Simulation summary

Experiment gives unstrained Ni2SiO4 (Pnma) an ordered moment of 2.08 μB (for Ni, 2 K, neutron powder diffraction).
Task: estimate the r²SCAN result for Ni2SiO4 (Fd-3m) (+3% biaxial strain in the (001) plane).
Answer: orientationally averaged effective hole mass (harmonic average) 1.319 m_e, largest atomic spin magnetic moment 1.670 Bohr magnetons and mean biaxial stress (tension positive) 10.45 GPa